DFT results

Crystal	Symmetry	Functional	Volume [Å³/atom]	expt.
CdHg3SSeTe2	Pm, #6	r2SCAN	31.5	-
Mg2Pt5AsP	P4mm	MS-B86bl	15.9	-
Be2MgP2	P-3m1, #164	PBEsol	14.1	-
Ag4Zn4InGa3	P3m1	PBEsol	16.6	-
ScAgZnAl	F-43m	PBEsol	16.6	-
MoWRu4Ni4	Amm2	MACE-MPA-0 (machine-learned potential)	13.3	-
alpha-Sn	Fd-3m	SCAN+rVV10	34.8	volume = 34.19 Å³/atom (diffraction)
AlSe	Cm	r2SCAN+D3(BJ)	24.9	-
ordered Zn0.25Hg0.75Te	P-43m, #215	r2SCAN	33.7	-
Ba3Nb2O12PbTi2	I4mm, #107	r2SCAN	13.2	-
HgMg2Se4Zn	I-42m, #121	SCAN+rVV10	25.6	-
Zr2Ir2SiGe	Pmn21	r2SCAN	16.4	-